DFT results

Task: estimate the GGA-PBE result for hexagonal close-packed nickel (10-10) (4.3 Å thick layer).
Answer: density of states within about 0.2 eV of the Fermi level 2.085 states/eV per atom, spin polarisation near the Fermi level -82.50 % and largest spin moment on one atom 0.747 μB

Task: estimate the r²SCAN+SOC result for neutral V(Ta) in TaNbRu6 intermetallic in C2/m (32-atom supercell).
Answer: density of states within about 0.4 eV of the Fermi level 1.082 states/eV per atom

Task: estimate the MACE-MPA-0 (machine-learned potential) result for YCo4Ni intermetallic in Cmmm.
Answer: bulk modulus 148 GPa

Task: estimate the revPBE result for the (010) surface of Mn2CoNiP2 (manganese cobalt nickel phosphide) in P21/m (5.1 Å thick layer).
Answer: density of states within about 0.2 eV of the Fermi level 0.682 states/eV per atom, spin polarisation near the Fermi level 0.80 % and largest spin moment on one atom 3.280 μB

Task: estimate the GGA-PBE result for Sn(As) (site 1 of 2) in Na2LiGaAs2 (sodium lithium gallium arsenide) in Cmce (1 in every 8 substituted).
Answer: lattice constant a 12.27 Å, lattice constant b 14.45 Å, lattice constant c 5.939 Å, mean distance from the doped site to its 4 nearest neighbours 2.807 Å and change in volume per atom 2.871 %

Q: What does RPBE give for the (100) surface of W2MoSi6 (tungsten molybdenum silicide) in C2/m (7.8 Å thick layer)?
A: The work function is 4.3 eV.

Q: What does GGA-PBEsol give for BaSrZrTiO6 in F-43m?
A: The volume is 13 Å³/atom.

Q: What does r²SCAN give for tetragonal barium dioxide (110) in I4/mmm (13.3 Å thick layer)?
A: The mean distance to the nearest neighbour is 1.889 Å, the distance between the film's outermost nuclei is 10.69 Å and the shortest distance between two atoms is 1.491 Å.

Q: What does PBE+U give for a two-dimensional (2D) nanosheet of orthorhombic chromium diiodide (1 layer thick)?
A: The largest spin moment on one atom is 3.808 μB.

Q: What does GGA-PBEsol give for As(Si) in ThSiS in I4/mmm (1 in every 10 substituted)?
A: The density of states within about 0.4 eV of the Fermi level is 0.244 states/eV per atom.

Q: What does r²SCAN give for rock-salt barium monoselenide (001) (6.7 Å thick layer)?
A: The surface energy is 0.3 J/m2.

Q: What does r²SCAN give for the (001) surface of tin(IV) selenide (SnSe2) in Fd-3m (8.3 Å thick layer) (remark: doubtful: it includes the strain energy of another functional's geometry)?
A: The surface energy is 0.3 J/m2.

Q: What does r²SCAN give for a two-dimensional (2D) nanosheet of HfTaPtSe6 (hafnium tantalum platinum selenide) (remark: doubtful)?
A: The density of states within about 0.4 eV of the Fermi level is 0.368 states/eV per atom.

Q: What does rev-vdW-DF2 give for B2 YRh (remark: doubtful: it includes the strain energy of another functional's geometry)?
A: The formation energy is -0.9 eV/atom.
Measurements on it find a formation enthalpy of -152.2 kJ/mol (powder, direct synthesis calorimetry at 1473 K).

Task: estimate the GGA-PBEsol result for Ag(Au) in PdAu intermetallic in R-3m (+0.8% biaxial strain in the (0001) plane (cubic {111}), 12.5% Ag substitution).
Answer: lattice constant a 2.840 Å, lattice constant c 13.60 Å, mean distance from the doped site to its 12 nearest neighbours 2.818 Å and change in volume per atom -0.112 %

Q: What does PBE+D3(BJ) give for a two-dimensional (2D) nanosheet of W2S3Se in Cm (2 ML) (remark: doubtful)?
A: The ionization potential is 5.1 eV.

Q: What does r²SCAN give for TiP-type zirconium monoarsenide in P63/mmc?
A: The density of states within about 0.2 eV of the Fermi level is 0.301 states/eV per atom.

Q: What does SCAN give for CsNiCl3-type caesium cadmium bromide?
A: The calculated widest gap near the Fermi level is 3.520 eV and the calculated gap between filled and empty levels is 3.520 eV.
In the lab, CsCdBr3 (P63/mmc) shows an optical gap of 4.1 eV (experimental value quoted from earlier work).

Task: estimate the PBE+D3(BJ) result for a two-dimensional (2D) nanosheet of 2H-WSSe (3 ML) (remark: doubtful).
Answer: electron affinity 3.3 eV

Q: What does GGA-PBEsol give for L12 Fe3Ge (111) (6.2 Å thick layer)?
A: The largest spin moment on one atom is 2.223 μB.

Task: estimate the PET-MAD-S 1.6 (machine-learned potential) result for AgIn intermetallic in Pm.
Answer: volume 21 Å³/atom

Q: What does GGA-PBEsol give for ZrSiC2 (11-20) in P63mc (4.9 Å thick layer)?
A: The work function is 3.6 eV.

Q: What does r²SCAN give for SrPbHfTiO6 in Pmmm (remark: doubtful: it includes the strain energy of another functional's geometry)?
A: The energy of mixing from Sr2HfTiO6 and Pb2HfTiO6 in the P4/mmm structure is -0.564 meV/atom.

Q: What does rev-vdW-DF2 give for InGaS2 (indium gallium sulfide) in R3m?
A: The calculated widest gap near the Fermi level is 0.773 eV and the calculated gap between filled and empty levels is 0.773 eV.

Task: estimate the r²SCAN result for a (10-10) slab of niobium subcarbide (Nb2C) (≈8-Å-thick layer).
Answer: density of states within about 0.2 eV of the Fermi level 0.744 states/eV per atom

Task: estimate the GGA-PBE result for a sheet of AlGa7Te2Se2S4.
Answer: mean distance to the nearest neighbour 2.415 Å, height between the outermost atoms 5.075 Å, lattice constant a 7.620 Å, lattice constant b 13.11 Å, mean distance from Al to its 4 nearest neighbours 2.511 Å and mean distance from Ga to its 4 nearest neighbours 2.477 Å

Q: What does GGA-PBEsol give for Al(Sb) in Pd2InSb (palladium indium antimonide) in P4/mmm (x_Al = 12.5%)?
A: The lattice constant a is 4.649 Å, the lattice constant c is 3.304 Å, the mean distance from the doped site to its 8 nearest neighbours is 2.642 Å and the change in volume per atom is -1.319 %.

Q: What does GGA-PBE give for the (110) surface of ZrTiCu2 intermetallic in P4/mmm (6.7 Å thick layer)?
A: The surface energy is 1.7 J/m2.

Q: What does GGA-PBEsol give for Ca2ZnBN3 in I4/mmm (remark: doubtful: it includes the strain energy of another functional's geometry)?
A: The energy of mixing from Ca3BN3 and Zn3BN3 in the P4/mmm structure is 30.72 meV/atom.

Q: What does GGA-PBEsol give for SnGe4Si in P3m1?
A: The density of states within about 0.4 eV of the Fermi level is 0.086 states/eV per atom.

Task: estimate the GGA-PBE result for Ta2NbC3 (tantalum niobium carbide) in I4/mmm.
Answer: elastic constant C33 688.5 GPa and elastic constant C44 168.6 GPa

Q: What does GGA-PBEsol give for the (001) surface of PtCu2 intermetallic in I4/mmm (14.7 Å thick layer)?
A: The work function is 4.5 eV.